Ir2PdAl3 [P4/mmm], with the lattice vectors of Ir2PdGa3 by WC => density of electronic states g(E) within roughly 0.2 eV on either side of the Fermi level 0.191 states/eV per atom
LiSrSb [P4/nmm] by HSE06 hybrid DFT => calculated E_g 1.30 eV
La2NiPdMn2Ge4 [C222] by HSE06 hybrid DFT (remark: doubtful) => maximum zone-centre vibrational frequency of the computational cell 252.7 cm^-1, enthalpy of mixing ΔH_mix from the I-4m2 end members LaPdMnGe2 and LaNiMnGe2 -1.689 meV/atom
TiNiIrSn [I-4m2] by HSE06 hybrid DFT (remark: doubtful) => calculated E_g 0.38 eV
RuB [P-6m2], ε_biax = +2% in the (10-10) plane, all other strains zero by PET-OMAD-S (machine-learned potential) => lowest optical-branch frequency at the BZ center (negative for an imaginary mode) 508.6 cm^-1
2H-MoTe2 [P63/mmc], at 3 GPa by r²SCAN+rVV10 => cell volume per atom 24.2 Å³/atom; vs measured: MoTe2 (P63/mmc) at ambient pressure: volume = 24.96 Å³/atom (diffraction)
Ba2MgCl6 [P-62m] by TASK => directionally averaged hole effective mass (harmonic mean) 1.506 m_e
VMnAl [I4mm] by SCAN+rVV10 => cell volume per atom 12.5 Å³/atom
Zn2GeSiP4 [I-4] by DFT-LDA => cell volume per atom 18.7 Å³/atom
Tl2ZrCl4IBr [Cm], +1.5% equibiaxial strain in (001) by DD-r²SCANH => calculated direct band gap 4.679 eV
NaIBr2 [R-3m] by HSE06 hybrid DFT => calculated direct band gap 2.302 eV
FeCd2Ag [P4/mmm] by GGA-PBEsol => bulk modulus B_0 106 GPa
ordered CdS0.2Te0.8 [R3m], +1.6% strain along [1-100], no Poisson relaxation by r2SCAN meta-GGA => lowest optical-branch frequency at the BZ center (negative for an imaginary mode) 21.70 cm^-1
NiB [Pnma] by r2SCAN meta-GGA => density of electronic states g(E) within roughly 0.2 eV on either side of the Fermi level 0.374 states/eV per atom
Cd4SSe3 [R3m] by HSE06 hybrid DFT => calculated E_g 1.56 eV
CaMg2Au3 [P4/mmm] by r²SCAN+SOC => density of electronic states g(E) within roughly 0.2 eV on either side of the Fermi level 0.332 states/eV per atom